Calculations on KLi2PS4 in I-42m with MACE-MPA-0 (machine-learned potential) yield a K_0 of 29 GPa.

With SevenNet-l3i5 (machine-learned potential), we obtain for NiTi2 in Fm-3m a K_0 of 86 GPa.

With PET-OMat-S (machine-learned potential), we obtain for TiHf2NbO8 in C2/m a K_0 of 211 GPa.

With PET-MAD-S 1.6 (machine-learned potential), we obtain for AgAl3 in Pm-3m a K_0 of 95 GPa.

With GFN1-xTB (tight binding), we obtain for Ga2AlAs3 in C222 a K_0 of 59 GPa.

Calculations on Cu in Fm-3m with DFT (LDA) (remark: doubtful) yield a K_0 of 198 GPa. In the lab, Cu (Fm-3m) shows a bulk modulus of 137 GPa.

Calculations on CsCl-type AlRu (fixed TiRu cell) with r2SCAN+SOC yield a K_0 of 150 GPa. In the lab, unstrained AlRu (Pm-3m) shows a bulk modulus of 208 GPa.

With DFT-PBEsol, we obtain for Be3ZnS3Se in R3m a K_0 of 85 GPa.

With PET-OMat-S (machine-learned potential), we obtain for Ti4TaC5 in R-3m a K_0 of 258 GPa.

With PET-OMat-S (machine-learned potential), we obtain for KScTi2O6 in P4/mmm a K_0 of 174 GPa.

Calculations on AlBN2 in R3m with SevenNet-l3i5 (machine-learned potential) yield a K_0 of 252 GPa.

Calculations on TaNb3C4 in Pmmm with MACE-MPA-0 (machine-learned potential) yield a K_0 of 345 GPa.